## Nd$_4$SbTe$_3$ (Pm$\bar{3}$m, #221)
r²SCAN+rVV10 results
atomic volume: 31.9 Å³/atom

## calcium yttrium aluminate (I4mm, #107)
DFT (r2SCAN) results
formation enthalpy: -3.50 eV atom⁻¹

## CsKHgGe (Ama2, #40)
G0W0 from r²SCAN results
onset energy of fast electron-initiated impact ionization (G0W0): 2.4 eV
calculated G0W0 band gap used for the impact ionization rates: 0.88 eV
onset energy of fast impact ionization for holes (G0W0): 1.4 eV
G0W0 quasiparticle lifetime of electrons 15 eV above the conduction band minimum: 0.45 fs

## LaFe$_3$IrSb$_{12}$(10$\bar{1}$1) (R$\bar{3}$, #148), without spin polarization
DFT (r2SCAN) results
remark: may be polar
surface energy γ: 1.08 J/m2

## Li$_3$Pt$_2$In$_3$ (P$\bar{4}$m2, #115), wavelength: 633, thickness: 10
r²SCAN, for the best-conducting or the mean polarisation results
remark: above a zero of ε1 at 2.54 eV that is too damped to count
energy of the first plasmon for the polarisation of highest conductivity or averaged over polarisations: 12.71 eV

## KBa$_2$V$_4$Si$_2$N$_{11}$ (P4bm, #100)
DFT (r2SCAN) results
net spin moment: 0.00 μB per atom

## GeNb9O9Cl20F (Cm)
DFT (r2SCAN) results
G: 15 GPa
modulus of elasticity: 36 GPa

## HfTa$_3$B$_8$ (P6/mmm, #191)
r²SCAN, with independent particles results
imaginary part of the film's refractive index at 193 nm: 2.09
n (film, λ = 193 nm): 2.15
thickness for OD 3 at 193 nm: 50 nm

## NaPb$_2$LaSnSe$_5$ (P1, #1)
DFT (r2SCAN) results
atomic volume: 28.9 Å³/atom

## PbSc$_2$O$_4$ (Pnma, #62)
r²SCANh results
remark: without LO-TO splitting
highest phonon wavenumber at q = 0 (without LO–TO splitting): 637 cm⁻¹

## Ag$_3$AuIn$_2$Ga$_2$Te$_8$ (P$\bar{4}$, #81)
AMSET without the carriers' screening of phonons (r²SCAN's bands fitted to HSE06's, with spin-orbit coupling) results
POP share of the total hole scattering rate at 900 K (pure crystal): 90 %
ratio of the maximum p-type power factor along the best axis to the worst-axis power factor at the same carrier concentration (AMSET, 900 K): 1.3
(S²σ)_max for hole doping along the highest-PF axis (AMSET, T = 900 K): 17.9 μW/(cm K²)
σ (p = 10¹⁹ cm⁻³, 900 K, AMSET): 42 S/cm
AMSET carrier mobility at a p-type doping level of 10¹⁹ cm⁻³ and T = 900 K: 26 cm2/V·s

## Be2Si2AsP3 (C2)
r²SCANh results
formation enthalpy: -0.42 eV atom⁻¹

## Sn$_3$GeS$_4$ (R3, #146)
r²SCANh results
calculated energy band gap: 2.09 eV
expt.: Ge0.25Sn0.75S (Pnma): band gap = 1.27 eV (nanostructure, diffuse reflectance)

## TiNi$_3$H (Pm$\bar{3}$m, #221)
DFT (r2SCAN) results
atomic volume: 9.7 Å³/atom

## FeAlN$_2$ (P$\bar{4}$m2, #115)
DFT (r2SCAN) results
G: 90 GPa
modulus of elasticity: 233 GPa

## CaLa$_2$Al$_2$O$_7$ (I4/mmm, #139)
hybrid DFT (HSE06) results
atomic volume: 11.8 Å³/atom

## FeGa$_2$N$_3$ (I$\bar{4}$m2, #119)
hybrid DFT (HSE06) results
calculated smallest valence-to-conduction band separation at the same k-point: 3.42 eV

## Cs$_2$WOF$_6$ (Cc, #9)
hybrid DFT (HSE06) results
net spin moment: 0.00 μB per atom

## Sn$_4$Sb$_3$ (R$\bar{3}$m, #166)
r²SCAN, from the Fermi surface results
average Drude plasma frequency: 5.52 eV

## B1 aluminium nitride
r²SCANh results
net spin moment: 0.00 μB per atom

## MnS (P63/mmc), (20-23) surface
DFT (r2SCAN) results
surface energy γ: 0.69 J/m2

## Sr$_8$MnGe (R3m, #160)
DFT (r2SCAN) results
net spin moment: 0.46 μB per atom

## Li$_5$MgZnAs$_3$ (P6$_3$mc, #186)
a fit to the RPA's screening (on r²SCAN's bands) results
inverse screening radius: 1.13 Å⁻¹

## Cu$_2$AsPS$_2$(10$\bar{1}$0) (P3$_1$, #144)
DFT (r2SCAN) results
surface energy γ: 0.45 J/m2